{"formula": "TiNbMo₂", "sg": "No. 44", "case": "-2.25% biaxial strain in the (001) plane", "xc": "PBE", "lattice constant a [Å]": 3.120, "lattice constant b [Å]": 4.373, "lattice constant c [Å]": 9.413, "density [g/cm³]": 8.602, "mean distance to the nearest neighbour [Å]": 2.689, "shortest distance from Ti to its first shell of neighbours [Å]": 2.688}
{"formula": "ordered Cd₀.₅Zn₀.₅S", "sg": "No. 115", "case": "-1% biaxial strain in the (110) plane", "xc": "SevenNet-l3i5 (machine-learned potential)", "volume [Å³ per atom]": 22.9}
{"formula": "NiSe", "sg": "No. 131", "xc": "r2SCAN", "density of states within about 0.2 eV of the Fermi level [states/eV per atom]": 0.525, "mean Fermi velocity [10⁵ m/s]": 1.590, "shear modulus (Hill average) [GPa]": 16.57, "Young's modulus (Hill average) [GPa]": 46.94, "elastic constant C11 [GPa]": 155.1, "elastic constant C12 [GPa]": 22.29}
{"formula": "Cd6S2Se3Te", "sg": "P31m", "case": "+2.4% uniaxial strain along [0001], other dimensions held", "xc": "PBE+D3", "theoretical smallest direct gap [eV]": 0.713}
{"formula": "FePd", "sg": "No. 166", "xc": "PBE", "formation energy [eV per atom]": 0.02}
{"formula": "ordered Sc₀.₅In₀.₅N", "sg": "No. 33", "xc": "PBE", "density [g/cm³]": 5.125, "mean distance to the nearest neighbour [Å]": 2.125, "lattice constant a [Å]": 6.161, "lattice constant b [Å]": 7.097, "lattice constant c [Å]": 5.566, "mean distance from the In site to its 4 nearest neighbours [Å]": 2.187}
{"formula": "BaSrTi₂O₆", "sg": "No. 123", "xc": "LDA+U", "mean electron effective mass [electron masses]": 0.59}
{"formula": "V2Cl", "sg": "C222", "xc": "PBE+U", "density of states within about 0.2 eV of the Fermi level [states/eV per atom]": 0.843, "mean Fermi velocity [10⁵ m/s]": 2.545}
{"formula": "SrIn₂P₂", "sg": "No. 194", "case": "-3% uniaxial strain along [0001]", "xc": "PBEsol", "lattice constant a [Å]": 4.123, "lattice constant c [Å]": 17.21, "density [g/cm³]": 4.971, "mean distance to the nearest neighbour [Å]": 2.697, "shortest distance from Sr to its first shell of neighbours [Å]": 3.015, "longest distance from Sr to its first shell of neighbours [Å]": 3.015, "lab value": "unstrained SrIn2P2 (hexagonal layered, P63/mmc): a = 4.095, c = 17.812 Å (single crystal, quoted from earlier crystal growth work)"}
{"formula": "KCaBr₂I", "sg": "No. 51", "xc": "PBE", "mean electron effective mass [electron masses]": 0.38}
{"formula": "SnGe3S2Se2", "sg": "Pm", "case": "+1.2% uniaxial strain along [010]", "xc": "PBEsol", "hole mass (harmonic mean over directions) [m_e]": 0.445}
{"formula": "Sc₂InGaO₆", "sg": "No. 164", "xc": "SevenNet-0 (machine-learned potential)", "lowest optical phonon at the zone centre (negative if imaginary) [cm⁻¹]": 56.52}
{"formula": "Co3GeSnS2", "sg": "R-3m", "case": "-1.5% biaxial strain in the (0001) plane", "xc": "LDA", "remark": "doubtful: the smearing may have much effect on the result", "largest spin moment on one atom [μB]": 0.000}
{"formula": "ordered Sb₂S₁.₅Se₁.₅", "sg": "No. 26", "case": "+3.6% uniaxial strain along [001]", "xc": "HSE06@PBE", "remark": "doubtful: the step to a band edge, which was taken from another method's bands, may not hold here", "theoretical band gap [eV]": 1.31, "lab value": "Sb2S1.5Se1.5 (alloy, Pnma): band gap = 1.33 eV (nanostructure, optical absorption)"}
{"formula": "SbCl₃", "sg": "No. 173", "xc": "HSE06", "theoretical band gap [eV]": 4.15}
{"formula": "WMoGe₂Si₂", "sg": "No. 8", "case": "-1.2% biaxial strain in the (010) plane", "xc": "PET-OMAD-S (machine-learned potential)", "volume [Å³ per atom]": 13.9}